DFT results

- Na5YW4O16 in No. 88: r²SCAN E_form -2.50 eV/atom
- Ca2Au2BiSb in P3m1: r²SCAN E_form -0.84 eV/atom
- Li2AlCl5 in No. 2: r²SCAN+rVV10 magnetic moment per atom 0.00 μB/atom
- MgRh2Si2 in No. 139: r²SCAN mass density 6.12 g/cm3, energy above the convex hull of competing phases 36 meV per atom, cohesive energy (E_coh) 5.13 eV/atom, total DOS at the Fermi energy 0.36 per eV per atom
- Na2Ba2Po2O in I4/mmm: r²SCAN calculated band gap Eg 1.95 eV
- YCd2SbO6 in R3: a calculation of effective masses (r²SCAN on HSE06's structure, without spin-orbit coupling) hole effective mass in the lightest direction 3.43 m₀, largest principal effective mass of holes 6.75 m₀, VB1–VB2 splitting at the VBM 0.24 eV, smallest splitting between the lowest and next conduction bands near the conduction band minimum 3.62 eV, minimum splitting between the top two valence bands near the VBM 0.00 eV
- FeOCl-type zirconium nitride bromide: r²SCAN+rVV10 VB1–VB2 splitting at the VBM 0.50 eV, smallest splitting between the lowest and next conduction bands near the conduction band minimum 1.31 eV, minimum splitting between the top two valence bands near the VBM 0.50 eV, splitting between the spin-up and spin-down conduction band minima 0.00 eV, energy separation between the VBM and the opposite-spin valence band edge 0.00 eV, average in-plane me* 0.35 m₀
- LiTlO2 in No. 141: HSE calculated band gap Eg 1.25 eV
- Ba2NiTiO5 in No. 123: r²SCAN+rVV10 atomic volume 13.3 Å^3/atom
- K4HgAs2 in No. 166: r²SCAN+rVV10 mass density 3.23 g/cm3, energy above the convex hull of competing phases -67 meV per atom, cohesive energy (E_coh) 2.06 eV/atom
- HfTa3C4 in No. 166: r²SCAN calculated band gap Eg 0.00 eV
- RbBiMo2O8 (rubidium bismuth molybdate) in No. 15: r²SCAN+rVV10 magnetic moment per atom 0.00 μB/atom
- MgGa2As2S4 in No. 164: r²SCAN+rVV10, harmonic lowest Γ-point optical phonon frequency (r2SCAN, negative if imaginary) 25 cm⁻¹, highest zone-centre mode frequency from r²SCAN, neglecting LO–TO splitting 473 cm⁻¹, r2SCAN frequency of the softest cell-doubling mode (imaginary shown as negative) 14 cm⁻¹, r²SCAN minimum phonon frequency (negative if imaginary, otherwise set to 0) 0 cm⁻¹, phonon cutoff frequency from r2SCAN 479 cm⁻¹, mean phonon wavenumber at the r²SCAN level 221 cm⁻¹
- LiGa2AsSe2 in No. 119: r²SCAN minimum direct band gap in r2SCAN (starting point of the model) 1.30 eV
- C15 NaPt2 in No. 227: r²SCAN, from the optical spectrum intraband plasma frequency 5.55 eV
- V2CrB6 in P6/mmm: GGA-PBEsol (remark: the magnetic order is undecided) magnetic moment per atom 0.00 μB/atom
- 2H-cadmium iodide: HSE calculated minimum direct band gap 3.65 eV [expt.: CdI2 (P63mc): smallest direct gap 3.8 eV (at an unstated temperature, by optical reflectivity, on a single crystal)]
- LiInS2 in Pna21: HSE06+D3 magnetic moment per atom 0.00 μB/atom
- LiCuSe in No. 129: HSE atomic volume 16.0 Å^3/atom
- Pb2TiSnO6 in No. 107: HSE E_form -1.85 eV/atom
- MgZr2CF4 in P-3m1: GGA-PBEsol calculated band gap Eg 0.00 eV
- KNa2PO4 in No. 11: r²SCAN, of the electrons alone, at long wavelengths birefringence Δn 0.015, index of refraction (n) 1.519
- cubic K2Sn2O3: r²SCAN atomic volume 20.9 Å^3/atom [expt.: K2Sn2O3 (R-3m): volume 21.28 Å³/atom (diffraction)]
- PaUCo2 in No. 198: r²SCAN (remark: the magnetic order is undecided) maximum local magnetic moment 0.29 μ_B, net magnetization 0.04 T, absolute value of the spin polarization at EF 9 %, energy advantage of parallel spin alignment over the best alternative arrangement 1 meV per magnetic atom